DFT results

formula  symmetry  case  measured  theory  calculated energy gap [eV]
Sn2Nb2O7  C2/m  -  Sn2Nb2O7 (pyrochlore, cubic, Fd-3m): band gap = 2.22 eV (powder, UV-vis diffuse reflectance)  DFT (r2SCAN)  1.92
Ta8CoSi3  Cmme  -  -  DFT (r2SCAN)  0.00
BeGa2SnP4  I-4  -  -  G0W0 with spin-orbit coupling  1.89
α-zinc phosphide  P4_2/nmc  start: r²SCAN  band gap = 1.5 eV  GW (G0W0@r2SCAN)  1.20
SrCaMn2O6  P21/m  -  -  hybrid DFT (HSE06)  2.18
Zr2Ta2NbAl15  I4mm  -  -  DFT (r2SCAN)  0.00
BeZnGa4SnGeP8  Pmn2_1  -  -  G0W0 with spin-orbit coupling  1.79
Zn4TeS3  I-42m  -  -  DD-r2SCANH with spin-orbit coupling  2.99
CaGeN2  I-42d  -  -  G0W0 with spin-orbit coupling  4.33
SrPbCdO4  Pmc21  -  -  hybrid DFT (HSE06)  1.88
TiNiAl  Cmcm  -  -  DFT (r2SCAN)  0.00
CaLuThB3N6  P-1  -  -  hybrid DFT (HSE06)  3.16
Hf3InO  Pm-3m  -  -  DFT (r2SCAN)  0.00